First-principles data

At the PBEsol level, Na4ZnSb2 (space group R-3m) shows an E_f of -0.32 eV per atom. According to r2SCAN+D3(BJ), In2GaSe2S (space group #156) (1 GPa) has a harmonic mean of the directional hole effective masses of 0.264 mₑ. In experiments on As2Te3 (C2/m), the volume is 28.25 Å³/atom (diffraction). At the MACE-MPA-0 (machine-learned potential) level, As2Te3 (space group R-3c) shows a volume per atom of 30.3 Å3/atom. According to OFR2, NbRu4Al3 (space group P4/mmm) has a DOS near EF (about ±0.2 eV) of 0.538 states/eV per atom. Experiment gives Ni2CuSn (Fm-3m) a volume of 13.05 Å³/atom (diffraction). According to PET-OMat-S (machine-learned potential), Ni2CuSn (space group F-43m) has a volume per atom of 13.4 Å3/atom. According to r2SCAN, calcium copper fluoride (Ca2CuF8) (space group #12) has a shortest Ca–neighbor distance in the first coordination shell of 2.243 Å and a maximum first-shell bond length around calcium of 2.468 Å. At the PBEsol+DMFT level, C12H12Br4CuN2 (space group P-1) (at 4 GPa) shows a calculated electronic band gap of 0.00 eV. According to r2SCAN-L, Cu5RhPt2 (space group P3m1) has a DOS near EF (about ±0.2 eV) of 0.603 states/eV per atom.